hexagonal RbZnP (rubidium zinc phosphide) in P-6m2 by HSE06 hybrid DFT -> calculated smallest direct gap 1.425 eV
orthorhombic intermetallic Nb2Mo4IrPt in Pmmm by SCAN -> density of states within about 0.2 eV of the Fermi level 1.046 states/eV per atom
PtCoO2 delafossite, +2.25% shear strain between [0001] and [11-20] by HSE06 hybrid DFT -> density of states within about 0.2 eV of the Fermi level 0.063 states/eV per atom, energy relative to the unstrained cell 1.461 meV/atom, shear stress 2.047 GPa
CaMgSeS in Amm2 by HSE06 hybrid DFT -> calculated smallest direct gap 3.565 eV
orthorhombic ZnCd3Se2Te2 in Amm2 by r2SCAN meta-GGA -> hole mass (harmonic mean over directions) 0.231 m_e
orthorhombic BrCl in Cmcm, +1% biaxial strain in the (100) plane by PBE0 -> calculated smallest direct gap 4.001 eV
hcp Ga by HISS -> calculated band gap 0.0 eV [measured: Ga (Cmce): band gap = 0 eV (a metal, no gap)]
SnSiO4 in Pnc2 by HSE06 hybrid DFT -> energy of formation -2.1 eV per atom
rhombohedral Mg2SnSiO6 in R3 by HSE06 hybrid DFT (remark: doubtful: it includes the strain energy of another functional's geometry) -> energy of mixing from MgSiO3 and MgSnO3 in the R-3 structure 37.06 meV/atom
tetragonal Ba2CuZnO4 (barium copper zinc oxide) in P4/mmm by HSE06 hybrid DFT -> energy of formation -1.8 eV per atom
triclinic GePb2Si2C4Sn in P1, +1% uniaxial strain along [001] by PET-MAD-S 1.6 (machine-learned potential) -> energy relative to the unstrained cell 0.980 meV/atom, uniaxial stress, positive in tension 1.915 GPa
tetragonal Cd3SSe2 in I-4m2 by DFT-LDA -> lowest optical phonon at the zone centre (negative if imaginary) 39.46 cm⁻¹
rhombohedral Na3WO3F3 in R3 by HSE06 hybrid DFT -> mean electron mass 2.30 electron masses
RuPt2Au in P4/mmm by PET-OMAD-S (machine-learned potential) -> energy of formation 0.0 eV per atom
spinel MgTi2O4, +3% biaxial strain in the (110) plane by r2SCAN meta-GGA -> lowest optical phonon at the zone centre (negative if imaginary) 177.9 cm⁻¹
tetragonal ZnAl2Te4 (zinc aluminum telluride) in P-42m by DFT (PBEsol) -> volume 30 Å³ per atom
trigonal Ga3Al2BAs6 in P3m1 by DFT-LDA (remark: doubtful: the gap is so narrow that the bands may be crossed or inverted) -> calculated band gap 0.1 eV
triclinic ZnGaAlSeS2Te in P1 by vdW-DF3-opt2 (remark: doubtful) -> hole mass (harmonic mean over directions) 0.351 m_e
tetragonal Ir in I4/mmm by rev-vdW-DF2 -> density of states within about 0.2 eV of the Fermi level 1.211 states/eV per atom, mean Fermi velocity 6.428 10⁵ m/s
AlInGa2Sb3As in Cm by HSE06 hybrid DFT -> calculated band gap 0.8 eV
tetragonal CaTl2SnSe4 (calcium thallium tin selenide) in I-42m by DFT (PBEsol) -> energy of formation -0.7 eV per atom
tetragonal intermetallic RhCu in P4/nmm by r2SCAN meta-GGA -> lattice constant a 2.687 Å, lattice constant c 7.074 Å, density 10.83 g/cm³, mean distance to the nearest neighbour 2.561 Å
trigonal NbReS3Se in P3m1 by rVV10+SOC -> density of states within about 0.2 eV of the Fermi level 0.770 states/eV per atom, largest spin moment on one atom 0.202 μB, largest orbital moment on one atom, in size 0.083 μB
trigonal H2P2ZrO6 in P-3 by SevenNet-0+D3(BJ) (machine-learned potential) -> energy of formation -2.2 eV per atom
Mg4SeTe3 in I-42m, +1.6% biaxial strain in the (001) plane by DFT (PBEsol) -> static permittivity 8
monoclinic Cu2GeS3, -0.8% uniaxial strain along [001] by r2SCAN+D3(BJ) -> calculated band gap 0.5 eV [measured: unstrained Cu2GeS3 (Cc): band gap = 1.59 eV (exciton photoluminescence)]
orthorhombic intermetallic ReRh2 in Immm by HSE06 hybrid DFT -> density of states within about 0.2 eV of the Fermi level 0.557 states/eV per atom, mean Fermi velocity 6.660 10⁵ m/s, shear modulus (Hill average) 200.5 GPa, Young's modulus (Hill average) 504.9 GPa, Poisson's ratio (Hill average) 0.259, longitudinal speed of sound in a polycrystal 6.237 km/s
HfNb2Ru3 in P4/mmm by LAK -> volume 17 Å³ per atom
ScCu2In3 in P6/mmm by PET-OMat-S (machine-learned potential) -> energy of formation 0.0 eV per atom
monoclinic Rb2BiSbO4 in C2, -1.5% uniaxial strain along [100] by DFT (PBEsol) -> lowest optical phonon at the zone centre (negative if imaginary) 53.32 cm⁻¹, mean electronic relative permittivity 3.932, long-wavelength refractive index (mean over directions) 1.983
W2VS3Se3 in Cm by rVV10 -> density of states within about 0.2 eV of the Fermi level 0.411 states/eV per atom
tetragonal intermetallic YZnSn2 in P4/nmm, -0.5% biaxial strain in the (001) plane by HSE06 hybrid DFT -> lowest optical phonon at the zone centre (negative if imaginary) 60.15 cm⁻¹